Calculations on Mn4RhSb4 (P63/mmc) with r2SCAN yield a mean atomic volume of 20 Å³ per atom.
With r2SCAN+U+rVV10, we obtain for CoBr$_{2}$ (cobaltous bromide) (I-42d) a mean atomic volume of 29 Å³ per atom.
Calculations on CsK$_{2}$CdI$_{5}$ (I4/mcm) with r2SCAN+rVV10 yield a mean atomic volume of 42 Å³ per atom.
With r2SCAN, we obtain for Ba$_{2}$Sr$_{2}$Cu$_{3}$FeO$_{8}$ (P-4m2) a mean atomic volume of 15 Å³ per atom.
Calculations on NiHfTaO$_{6}$ (P4$_{2}$nm) with PBE yield a mean atomic volume of 12 Å³ per atom.
With r2SCAN, we obtain for LiLuO$_{2}$ (Pbca) a mean atomic volume of 12 Å³ per atom.
Calculations on MgAuF$_{5}$ (P-1) with r2SCAN yield a mean atomic volume of 14 Å³ per atom.
Calculations on RbHgSb (P-6m2) with HSEsol yield a mean atomic volume of 36 Å³ per atom.
Calculations on OsCl$_{4}$ (osmium(IV) chloride) (I4/mmm) with r2SCAN+rVV10 yield a mean atomic volume of 23 Å³ per atom.
With r2SCAN, we obtain for BiInS$_{3}$ (Pnma) a mean atomic volume of 25 Å³ per atom.
Calculations on L21 Pd$_{2}$MnAl with r2SCAN yield a mean atomic volume of 15 Å³ per atom.
Calculations on YbPO4 (I41/amd) with r2SCAN yield a mean atomic volume of 12 Å³ per atom. Experimentally, it has a volume of 11.52 Å³/atom (diffraction).
Calculations on CsAgTe (I4/mmm) with r2SCAN yield a mean atomic volume of 53 Å³ per atom.
Calculations on K$_{10}$Na$_{5}$Al$_{5}$H$_{26}$ (Imm2) with r2SCAN yield a mean atomic volume of 14 Å³ per atom.
With r2SCAN, we obtain for Ca3Mn2B10 (P2/m) (no spin) a mean atomic volume of 10 Å³ per atom.
Calculations on HgMoTe (P63/mmc) (no spin) with r2SCAN+rVV10 yield a mean atomic volume of 27 Å³ per atom.
With r2SCAN+U, we obtain for Mn$_{2}$FeO$_{6}$ (P2$_{1}$/c) a mean atomic volume of 9 Å³ per atom.
With HSEsol, we obtain for Na$_{2}$BaSbH (P4/mbm) a mean atomic volume of 27 Å³ per atom.
With r2SCAN+rVV10, we obtain for CsAgBr3 (I4/mmm) a mean atomic volume of 31 Å³ per atom.
Calculations on Ni$_{2}$CrTiO$_{6}$ (R3) with r2SCAN yield a mean atomic volume of 10 Å³ per atom.
Calculations on GdPt2Ge2 (C2/m) with r2SCAN yield a mean atomic volume of 19 Å³ per atom.
With r2SCAN+U, we obtain for Co$_{2}$F$_{7}$ (P-1) a mean atomic volume of 12 Å³ per atom.
Calculations on MgCo$_{7}$ (Im-3m) with r2SCAN yield a mean atomic volume of 12 Å³ per atom.
Calculations on Li$_{2}$Ga$_{2}$O(BO$_{3}$)$_{2}$ (C2/c) with HSE06 yield a mean atomic volume of 12 Å³ per atom.
Calculations on Mg$_{2}$Cu (Fddd) with PBE yield a mean atomic volume of 18 Å³ per atom. Experiment gives it a volume of 18.22 Å³/atom (diffraction).
With r2SCAN, we obtain for HfCoSiH (P4/nmm) a mean atomic volume of 11 Å³ per atom.
Calculations on TlBiSbTe$_{2}$ (R-3m) with r2SCAN+rVV10 yield a mean atomic volume of 33 Å³ per atom.
With r2SCAN, we obtain for NaB$_{2}$CN (Pmc2$_{1}$) a mean atomic volume of 11 Å³ per atom.
Calculations on CuCr$_{2}$S$_{4}$ (copper thiochromite) (C2/m) with PBE yield a mean atomic volume of 16 Å³ per atom. When CuCr2S4 (Fd-3m) is measured, the volume is 16.91 Å³/atom (diffraction).
Calculations on alpha-LiSiON with r2SCAN yield a mean atomic volume of 10 Å³ per atom.
With r2SCAN, we obtain for CO2 (Pa-3) a mean atomic volume of 14 Å³ per atom. Experiment gives it a volume of 14.82 Å³/atom (150 K, diffraction).
Calculations on Mn$_{2}$NH (P4/mmm) with r2SCAN yield a mean atomic volume of 9 Å³ per atom.